{"compound": "orthorhombic RaSbO₂Br", "space_group": "Cmcm", "method": "r²SCAN", "calculated lowest direct bandgap [eV]": 3.00, "calculated band gap including spin-orbit coupling [eV]": 2.97}
{"compound": "monoclinic CsCu₂VBr₈", "space_group": "C2/m", "method": "HSE", "calculated lowest direct bandgap [eV]": 0.72}
{"compound": "monoclinic NaTl₂CeBr₆", "space_group": "P2₁/c", "method": "r2SCAN+U", "calculated lowest direct bandgap [eV]": 2.13, "calculated band gap including spin-orbit coupling [eV]": 2.06}
{"compound": "monoclinic Na₂ScNpTe₄", "space_group": "P2/m", "method": "HSE", "calculated lowest direct bandgap [eV]": 1.45}
{"compound": "monoclinic K₂SiO₂(OH)₂·5H₂O", "space_group": "P2₁", "method": "HSE", "calculated lowest direct bandgap [eV]": 6.64, "calculated band gap including spin-orbit coupling [eV]": 6.50}
{"compound": "triclinic PtSeBr₂", "space_group": "P1̄", "method": "HSE", "calculated lowest direct bandgap [eV]": 1.89, "calculated band gap including spin-orbit coupling [eV]": 1.74, "calculated lowest direct energy gap with spin–orbit effects [eV]": 1.81}
{"compound": "orthorhombic Be₂PN₃", "space_group": "Cmc2₁", "method": "HSE", "calculated lowest direct bandgap [eV]": 6.48, "calculated band gap including spin-orbit coupling [eV]": 6.33}
{"compound": "Ba(AsF6)F", "space_group": "P-1", "method": "HSE", "calculated lowest direct bandgap [eV]": 6.39, "calculated band gap including spin-orbit coupling [eV]": 6.38}
{"compound": "rhombohedral MgMnO₃", "space_group": "R3̄", "method": "HSE", "calculated lowest direct bandgap [eV]": 3.95}
{"compound": "tetragonal ZnGa₂Se₄", "space_group": "P4̄2m", "method": "HSE", "calculated lowest direct bandgap [eV]": 2.18, "calculated band gap including spin-orbit coupling [eV]": 2.04, "calculated lowest direct energy gap with spin–orbit effects [eV]": 2.04, "experiment": "ZnGa2Se4 (defective stannite, I-42m): band gap 2.44 eV (single crystal, 0 K, temperature-dependent optical absorption)"}
{"compound": "triclinic C₉H₁₁CdCl₂NO₆", "space_group": "P1̄", "method": "HSE", "calculated lowest direct bandgap [eV]": 4.27, "calculated band gap including spin-orbit coupling [eV]": 4.24}
{"compound": "triclinic LaFe₂SnO₆", "space_group": "P1", "method": "HSE", "calculated lowest direct bandgap [eV]": 2.56, "calculated band gap including spin-orbit coupling [eV]": 1.74}
{"compound": "Li4SnSb2", "space_group": "R-3m", "method": "HSE", "calculated lowest direct bandgap [eV]": 1.15, "calculated band gap including spin-orbit coupling [eV]": 0.71, "calculated lowest direct energy gap with spin–orbit effects [eV]": 0.96}
{"compound": "monoclinic MnNb₃O₈", "space_group": "Cm", "method": "HSE", "calculated lowest direct bandgap [eV]": 0.81}
{"compound": "orthorhombic K₂NaI₃", "space_group": "Immm", "method": "HSE", "calculated lowest direct bandgap [eV]": 4.80, "calculated band gap including spin-orbit coupling [eV]": 4.46, "calculated lowest direct energy gap with spin–orbit effects [eV]": 4.46}
{"compound": "monoclinic K₃Bi₂PuTe₆", "space_group": "C2/m", "method": "HSE", "calculated lowest direct bandgap [eV]": 2.35}